r²SCAN gives the point defect H(i) in C3Nb2Ti (space group Immm, #71) a net spin moment change of the simulation cell after inserting one hydrogen atom of 0.00 μB.
r2SCAN+U predicts that Mo2O4Zn (space group Fd-3m, #227) has a surface energy weighted by Wulff facet area fractions of 1.68 J/m², a degree of flatness of the equilibrium particle shape of 1, a Wulff shape elongation of 1, a sphericity of the Wulff shape of 0.96 and a nanoparticle formation energy (size 5 nm) of -1.722 eV/atom.
r2SCAN+rVV10 gives Cd4InLi8SbSn2Te16 (space group P-4, #81) a net spin moment of 0.0 μ_B/atom.
G0W0 from r2SCAN gives Ge12O48PbSi11 (space group C2, #5) (gap: G0W0) (remark: may be a smaller cell's indirect gap) a calculated smallest direct gap from G₀W₀, neglecting the electron–hole interaction of 5.95 eV.
r²SCAN predicts that Ca3InTe4 (space group P4/nmm, #129) has a shear modulus of elasticity of 24 GPa and a Young's modulus of elasticity of 61 GPa.
r2SCAN+rVV10 gives KNO3(10-14) surface (space group R-3c, #167) a valence band maximum below the vacuum level of 5.3 eV.
r²SCAN gives Y2Sc4WN8 (space group C2/m) a K_0 of 185 GPa.
r²SCAN predicts that C2O3Zr4(0001) surface (space group R-3m, #166) (slab: large) has a ΔE_H* (r2SCAN) of 0.18 eV.
r²SCAN gives Al4Be2Co (space group Cmcm, #63) a formation energy from the elements of -0.2 eV/atom.
r²SCAN predicts that Au2CaHfO4 (space group C2/c, #15) has a calculated energy band gap of 2.5 eV.
r2SCAN+rVV10 predicts that Ba2P2S6 (space group P-1, #2) (spin-restricted) has a volume of 25 Å3/atom. Experiment gives Ba2P2S6 (P21/c) a volume of 25.44 Å³/atom (diffraction).
r²SCAN predicts that GeOsSm (space group I4/mmm, #139) has a volumetric mass density of 11.05 g/cm^3, an energy above the lowest-energy combination of other phases of 15 meV per atom and a D(E_F) of 0.25 per eV per atom.
r²SCAN gives Mg3Pt8Te11 (space group P-3, #147) a net spin moment of 0.0 μ_B/atom.
GGA-PBEsol predicts that GeMoSc (space group Pnma, #62) has a ρ(300 K) for 8 nm × 8 nm wire of 36.7 μΩ·cm.
r²SCAN gives chalcopyrite AgGaSe2 a K_0 of 57 GPa. Measurements on it find a bulk modulus of 54.8 GPa (chalcopyrite).
r2SCAN+rVV10 gives As2Te (space group P-3m1) a formation energy from the elements of 0.0 eV/atom.
r²SCAN predicts that Ni2Sn4Te (space group R-3m) has a net spin moment of 0.0 μ_B/atom.
r2SCAN+U gives Mg12Ni23O36V (space group Cm, #8) a net spin moment of 0.0 μ_B/atom.
r²SCAN gives NiPdAl2Si2 (space group P-4m2) a volume of 15 Å3/atom.
r2SCAN+rVV10 gives AsCs4O3 (space group R-3m, #166) a volumetric mass density of 3.63 g/cm^3, an energy above the lowest-energy combination of other phases of 57 meV per atom, a cohesion energy of 3.32 eV/atom and a D(E_F) of 0.34 per eV per atom.
r²SCAN predicts that Hf7N14Sc6Th (space group R-3, #148) has a volume of 12 Å3/atom.
r²SCAN gives ordered Mg0.375Cd0.625O (space group R-3m, #166) a volumetric mass density of 6.76 g/cm^3, an energy above the lowest-energy combination of other phases of 70 meV per atom and a cohesion energy of 3.91 eV/atom.
r²SCAN gives Li11O16Ti5 (space group P-1, #2) a formation energy from the elements of -2.8 eV/atom.
r²SCAN gives Ho5In2Ir2Tm3 (space group F-43m, #216) a mean energy for a set of vacant lattice sites of 2.02 eV.